HSE06 predicts that anti-Ruddlesden-Popper Ca$_4$Sb$_2$O [I4/mmm] has a V/N of 25.6 Å3/atom. In experiments on it, the volume is 25.53 Å³/atom (diffraction). r²SCAN predicts that γ-TeO$_2$ has a V/N of 15.8 Å3/atom. Measurements on it find a volume of 15.23 Å³/atom (diffraction). r²SCAN predicts that tetragonal VZn$_2$Al [P4/mmm] has a V/N of 13.9 Å3/atom. r2SCAN+rVV10 predicts that monoclinic AuNb$_2$Se$_6$ [C2/m] has a V/N of 22.6 Å3/atom.